{"formula": "Mo2 N1", "sg": "#141", "case": "+1% (001) biaxial strain", "observed": "unstrained Mo2 N1 (I41/amd): volume = 11.76 Å³/atom (diffraction)", "xc": "MACE-MPA-0 (machine-learned potential)", "volume [Å³ per atom]": 12.4}